DFT results

Within LDA (VWN), HfTiS4 (P21/m) is found to have a theoretical smallest valence-to-conduction band gap at the same k-point of 0.558 eV.
Within LAK, SrMg2Bi2 (P-3m1) is found to have a theoretical smallest valence-to-conduction band gap at the same k-point of 0.617 eV.
Y2O3 (R-3c) was studied in PBE0@PBE, where its theoretical smallest valence-to-conduction band gap at the same k-point equals 7.062 eV. Experiment gives Y2O3 (Ia-3) a band gap of 5.6 eV (approximate).
Within HSE06, a 2D sheet of BiSb3Te6 is found to have a theoretical smallest valence-to-conduction band gap at the same k-point of 1.239 eV.
Ba2ZrPbO6 (P4/mmm) was studied in GW (G0W0 from PBE), where its theoretical smallest valence-to-conduction band gap at the same k-point equals 1.311 eV.
Cd2SeTe (R3m) (+2% biaxial strain in the (0001) plane) was studied in PBE0@PBE, where its theoretical smallest valence-to-conduction band gap at the same k-point equals 1.580 eV.
LiLaHfTiO6 (F-43m) was studied in r2SCAN, where its theoretical smallest valence-to-conduction band gap at the same k-point equals 2.890 eV.
Within SCAN, Na2CaOF2 (P4/mmm) (biaxially strained by +1% in the (001) plane, cell otherwise fixed) is found to have a theoretical smallest valence-to-conduction band gap at the same k-point of 2.427 eV.
Within PBE, tetragonal perovskite SrHfO3 (-2.4% biaxial strain parallel to (001)) is found to have a theoretical smallest valence-to-conduction band gap at the same k-point of 4.147 eV. In experiments on SrHfO3 (Pnma), the band gap is 6.1 eV (film, spectroscopic ellipsometry).
Within HSE06@PBE, Sb2Se2Te (R-3m) is found to have a theoretical smallest valence-to-conduction band gap at the same k-point of 0.443 eV.
In2GaAl2Sb5 (R3m) (+0.5% uniaxial strain along [1-100]) was studied in r2SCAN+rVV10 (remark: doubtful: the gap is so narrow that the bands may be crossed or inverted), where its theoretical smallest valence-to-conduction band gap at the same k-point equals 0.044 eV.
FeAs4 (C2/c) (+3% biaxial strain parallel to (100)) was studied in PBE0 (remark: doubtful: the step to a band edge, which was taken from another method's bands, may not hold here), where its theoretical smallest valence-to-conduction band gap at the same k-point equals 2.471 eV.
SnSSe (Cm) (-0.8% biaxial strain in the (001) plane) was studied in HSE06@PBE, where its theoretical smallest valence-to-conduction band gap at the same k-point equals 1.539 eV.
RbKS3 (Cmc21) was studied in r2SCAN, where its theoretical smallest valence-to-conduction band gap at the same k-point equals 1.746 eV.
Within PBEsol, ordered Sc0.5In0.5N (R-3m) is found to have a theoretical smallest valence-to-conduction band gap at the same k-point of 2.520 eV.
Within PBEsol, Cu2ZnSnS4 (I-4) (remark: doubtful: the gap is so narrow that the bands may be crossed or inverted) is found to have a theoretical smallest valence-to-conduction band gap at the same k-point of 0.132 eV.
MoSeTe (P3m1) was studied in HSE06@PBE, where its theoretical smallest valence-to-conduction band gap at the same k-point equals 1.327 eV.
BeO (P4_2/mnm) (+2% biaxial strain parallel to (001)) was studied in HSE06@PBE, where its theoretical smallest valence-to-conduction band gap at the same k-point equals 8.801 eV. Experiment gives unstrained BeO (wurtzite, P63mc) a band gap of 10.6 eV.
NaCuTe (P4/nmm) was studied in r2SCANh, where its theoretical smallest valence-to-conduction band gap at the same k-point equals 1.778 eV.
Within HSE06@PBE, ordered Mg0.5Zn0.5O (P3m1) (biaxially strained by +1% in the (0001) plane, cell otherwise fixed) is found to have a theoretical smallest valence-to-conduction band gap at the same k-point of 3.246 eV. Measurements on Mg0.5Zn0.5O (alloy, P63mc) find a band gap of 4.5 eV (film).
ordered InP0.5As0.5 (C2) was studied in HSE06, where its theoretical smallest valence-to-conduction band gap at the same k-point equals 0.667 eV.
Within PBE, hexagonal CdS is found to have a theoretical smallest valence-to-conduction band gap at the same k-point of 1.108 eV. As measured, it has a band gap of 2.58 eV (at 1.3 K).
Li2TaNbO6 (R3) (+2% uniaxial strain along [0001]) was studied in HSE06@PBE, where its theoretical smallest valence-to-conduction band gap at the same k-point equals 5.458 eV.
GaSb was studied in HSE06, where its theoretical smallest valence-to-conduction band gap at the same k-point equals 0.595 eV. In experiments on it, the band gap is 0.7 eV (cubic, 300 K).
GaAs was studied in r2SCAN, where its theoretical smallest valence-to-conduction band gap at the same k-point equals 0.960 eV. When it is measured, the band gap is 1.43 eV (bulk).
Within PBE+D3(BJ), ordered GaTe0.25Se0.75 (P2/m) is found to have a theoretical smallest valence-to-conduction band gap at the same k-point of 0.555 eV.
Within TPSS, KLaZr2O6 (Pmma) is found to have a theoretical smallest valence-to-conduction band gap at the same k-point of 3.551 eV.
NaCl-type NaBr (biaxially strained by +4.5% in the (001) plane, cell otherwise fixed) was studied in GW (G0W0 from PBE), where its theoretical smallest valence-to-conduction band gap at the same k-point equals 6.296 eV. Measurements on unstrained NaBr (Fm-3m) find a band gap of 7.1 eV.
Y2ScAlO6 (P-6m2) was studied in PBEsol, where its theoretical smallest valence-to-conduction band gap at the same k-point equals 3.096 eV.
SrGaGeH (P3m1) (+1% biaxial strain parallel to (10-10)) was studied in HSE06@PBE, where its theoretical smallest valence-to-conduction band gap at the same k-point equals 0.837 eV.
Within HSE06@PBE, PbSbAsO6 (P312) (+1% biaxial strain parallel to (0001)) is found to have a theoretical smallest valence-to-conduction band gap at the same k-point of 3.406 eV.
Cu2MgHfO4 (P-3m1) was studied in PBEsol (remark: doubtful: the gap is so narrow that the bands may be crossed or inverted), where its theoretical smallest valence-to-conduction band gap at the same k-point equals 0.319 eV.